First-principles data

When aluminium (pressure: 5 GPa) is calculated with PET-OMAD-S (machine-learned potential), the V/N is 15 A^3/atom. In experiments on Al (Fm-3m) at ambient pressure, the volume is 16.41 Å³/atom (diffraction). When B2 MgAu in Pm-3m is calculated with PET-OMat-S (machine-learned potential), the incompressibility is 81 GPa. When tetragonal barium dioxide in I4/mmm is calculated with PBEsol, the V/N is 16 A^3/atom. As measured, BaO2 (I4/mmm) has a volume of 16.33 Å³/atom (diffraction). We ran PBEsol on B2 CoGa in Pm-3m and found that its incompressibility is 202 GPa.